Simulation summary

With PET-OMat-S (machine-learned potential), we obtain for In4AlBN6 [P3m1, trigonal] a volume of 13.6 Å³/atom.
With DFT (PBE), we obtain for PrMn4In8 [I4/mmm, tetragonal] a volume of 21.2 Å³/atom.
With PET-OMat-S (machine-learned potential), we obtain for Ag3Pt [Pm-3m, cubic] (at the lattice parameters of Ag3In) a G_Hill of 20.73 GPa, a polycrystalline Young's modulus (Hill) of 55.69 GPa, an elastic tensor component C11 of 77.49 GPa, an elastic tensor component C12 of 50.24 GPa, an elastic tensor component C44 of 27.45 GPa and a ν_VRH of 0.344.
Calculations on AlB6N7 [Fmm2, orthorhombic] with GFN1-xTB (tight binding) yield a volume of 10.2 Å³/atom.
Calculations on HfTaGe2 [P4/mmm] with DFT-LDA yield a density of states within about 0.2 eV of the Fermi energy of 0.497 states/eV per atom and an average Fermi velocity of 4.953 10⁵ m/s.
With DFT-LDA, we obtain for TiWCo6 [P4/mmm] (remark: doubtful: it includes the strain energy of another functional's geometry) an E_form of -0.25 eV atom⁻¹.
Experimentally, InP (Fm-3m) has a bulk modulus of 130 GPa (6-coordinate, high-pressure phase). Calculations on rock-salt InP [Fm-3m] with GFN1-xTB (tight binding) yield a bulk modulus B of 100 GPa.
In the lab, ZrO2 (P42/nmc) shows a volume of 11.16 Å³/atom (diffraction). Calculations on ZrO2 [P42/nmc, tetragonal] with PET-OMAD-S (machine-learned potential) yield a volume of 11.1 Å³/atom.
In experiments on ZnO (wurtzite, P63mc), the bulk modulus is 139.4 GPa. With DFT-LDA, we obtain for B3 ZnO a bulk modulus B of 163 GPa.
With DFT (PBEsol), we obtain for SiZrN2 [P4/mmm, tetragonal] a volume of 11.1 Å³/atom.
With DFT (PBEsol), we obtain for LuScO3 [R3m, rhombohedral] (+3% uniaxial deformation along [0001], cell otherwise fixed) an E_strained − E_unstrained of 7.336 meV/atom and a σ (uniaxial, tension positive) of 6.359 GPa.
Calculations on TiTaO4 [Cmmm, orthorhombic] with WC yield a magnetic moment per atom of 0.07 μB/atom.
Calculations on a sheet of BiCl3 with DFT (PBEsol) yield an average two-dimensional elastic modulus E_2D of 6.89 N/m.
With r2SCAN meta-GGA, we obtain for ordered PtNiGe0.5Si1.5 [Pm, monoclinic] a density of states within about 0.2 eV of the Fermi energy of 0.253 states/eV per atom.
Calculations on TiCrTe2 [P-3m1, trigonal] with DFT (PBEsol) yield a density of states within about 0.2 eV of the Fermi energy of 0.649 states/eV per atom, an average Fermi velocity of 2.541 10⁵ m/s, a spin polarization around the Fermi energy of -0.06 % and a largest on-site spin moment of 3.598 μB.
Calculations on Pd2PtCo3O6 [C2/m] (+0.75% biaxial strain in the (010) plane) with DFT (PBEsol) yield a density of states within about 0.4 eV of the Fermi energy of 0.311 states/eV per atom, an E_strained − E_unstrained of 1.701 meV/atom and a mean in-plane normal stress in the tension-positive convention of 3.619 GPa.
With r2SCAN meta-GGA, we obtain for RuCo2NiSi8 [P2/m, monoclinic] a calculated E_g of 0.00 eV.
Calculations on ordered Hf0.6Zr0.4N [C2/m, monoclinic] (-0.8% [001] uniaxial strain) with DFT (PBEsol) (remark: doubtful: it includes the strain energy of another functional's geometry) yield an E_strained − E_unstrained of -0.994 meV/atom.
Calculations on SnGeSeTe [Pmc21] (-2% biaxial strain in the (100) plane) with r2SCAN+rVV10 yield a maximum distance from Se to its first-shell neighbors of 2.793 Å and a strain perpendicular to the (100) plane of 1.117 %.
In the lab, NbP (I41md) shows a highest zone-centre phonon of 391 cm⁻¹ (single crystal, Raman at room temperature). Calculations on NbP [P-6m2, hexagonal] with PET-OMAD-S (machine-learned potential) (remark: without LO-TO splitting) yield a top zone-centre optical mode of 364 cm⁻¹.
Calculations on In4Ga3P2As5 [R3m, rhombohedral] ((0001) biaxial strain, ε = +2.4%) with DFT (PBE) yield a strain perpendicular to the (0001) plane of -1.191 %.
Experimentally, C (cubic, Fd-3m) has a transverse speed of sound of 12.304 km/s (0 K). Experimentally, C (diamond, Fd-3m) has a Poisson's ratio of 0.07 (indenter), a Vickers hardness of 10000 kgf/mm² and a longitudinal speed of sound of 18000 m/s (average value). With DFT (PBE), we obtain for hexagonal diamond (C) an elastic tensor component C33 of 1292 GPa, an elastic tensor component C44 of 458.2 GPa, a ν_VRH of 0.070, a Vickers hardness predicted by an empirical model of 79.07 GPa, a longitudinal wave speed c_L in a polycrystal of 18.02 km/s and an aggregate shear-wave velocity V_S of 12.25 km/s.
With DFT-LDA, we obtain for WVSe2Te2 [P-6m2, hexagonal] a largest on-site spin moment of 0.635 μB.
Calculations on GeSiS2Se2 [C2] (-0.5% uniaxial strain along [001]) with DFT (PBEsol) yield a volume of 24.5 Å³/atom.